Calculated properties

r²SCAN run on La3Zn3SiGe2 (space group R32) finished: N(E) within ~0.4 eV of E_F = 0.584 states/eV per atom, highest zone-center phonon frequency of the computed cell = 321.9 1/cm, formation energy referenced to the P-6m2 phases of LaZnSi and LaZnGe = -0.814 meV atom⁻¹
r²SCAN run on Y2Fe4Si3Ge (space group Amm2), -2.4% (001) biaxial strain finished: cell parameter a = 5.476 Å, length of lattice vector b = 5.474 Å, lattice constant c = 9.751 Å, mass density = 6.341 g cm⁻³, mean distance to the closest neighbouring atom = 2.386 Å, smallest first-neighbour distance of silicon = 2.218 Å
r²SCAN run on Nb2MoPt (space group Fm-3m) finished: average volume per atom = 16.7 Å³/atom
GGA-PBEsol run on Co2RuSi2 (space group I4/mmm), +2% biaxial strain in the (001) plane finished: N(E) within ~0.2 eV of E_F = 1.139 states/eV per atom, spin polarization near the Fermi level = -30.29 %, highest spin magnetic moment among all atomic sites = 0.541 μ_B, elastic strain energy = 3.741 meV atom⁻¹, mean in-plane stress σ_∥ (positive = tensile) = 3.292 GPa
r²SCAN run on Cd2Ge2AsP3 (space group C2), under uniaxial strain of +2% in the [100] direction, other dimensions fixed finished: calculated min. direct gap = 0.804 eV
LDA run on tungstenite (tungsten disulfide) (space group P6_3/mmc), under uniaxial strain of -4.5% in the [1-100] direction, other dimensions fixed finished: calculated band-gap energy = 0.84 eV [measured: unstrained WS2 (2H, P63/mmc): band gap 1.35 eV]
HSEsol run on YTeCl (space group P4/nmm) finished: calculated band-gap energy = 1.18 eV
optB88-vdW run on La2CuSi (space group Fm-3m) (remark: without LO-TO splitting) finished: top zone-centre optical mode = 200 1/cm
r2SCAN+D3(BJ) run on Hf2SnSe6 (space group P-3m1), ε_biax = +1.5% in the (0001) plane, all other strains zero finished: elastic strain energy = 5.168 meV atom⁻¹, mean in-plane stress σ_∥ (positive = tensile) = 2.086 GPa
GGA-PBEsol run on L10 AuCu, -2% strain applied along the [100] axis finished: average volume per atom = 14.1 Å³/atom [measured: unstrained AuCu (P4/mmm): volume 14.39 Å³/atom (diffraction)]
HSE06 run on CsRbV2N4 (space group F-43m), +2% uniaxial strain along [110] finished: average volume per atom = 17.6 Å³/atom
r²SCAN run on RbYO2 (space group P63/mmc) finished: average volume per atom = 17.1 Å³/atom
GGA-PBEsol run on MgHgSi2Sb4 (space group I-4) finished: compression modulus = 49 GPa
GGA-PBEsol run on Sn6STe5 (space group P-3m1), -1.5% (10-10) biaxial strain finished: minimum optical phonon frequency ω_min at the Γ point (imaginary modes negative) = -27.87 1/cm
HISS run on Ge7Si5C2 (space group R3m) finished: average volume per atom = 18.3 Å³/atom
HSE06 run on TaMoCN (space group Pmm2) (remark: doubtful: it includes the strain energy of another functional's geometry) finished: E_f = -0.72 eV per atom
HSE06 run on Cd7HgSe8 (space group P3m1) finished: calculated min. direct gap = 1.098 eV
r2SCAN+D4 run on lanthanum arsenate (space group I4_1/amd) (remark: doubtful: it includes the strain energy of another functional's geometry) finished: E_f = -2.64 eV per atom [measured: LaAsO4 (P21/c): formation enthalpy -1556.9 kJ/mol (298 K)]
LAK run on Ba2PdH4 (space group I4/mmm) finished: average volume per atom = 18.9 Å³/atom
r²SCAN run on γ-Sr2GeSe4, -2.25% (001) biaxial strain finished: elastic strain energy = 4.837 meV atom⁻¹, mean in-plane stress σ_∥ (positive = tensile) = -1.202 GPa
mTASK run on InAl3As4 (space group Pmm2) finished: calculated band-gap energy = 2.53 eV
r2SCAN+D3(BJ)-ATM+SOC run on YRhC2 (space group Amm2), under uniaxial strain of +2% in the [010] direction, other dimensions fixed finished: calculated band-gap energy = 0.00 eV
HSE06 run on LaAgZnAl2 (space group Imm2) finished: calculated band-gap energy = 0.00 eV
PET-OMAD-S (machine-learned potential) run on Ga4S4TeSe (space group Imm2) finished: average volume per atom = 24.8 Å³/atom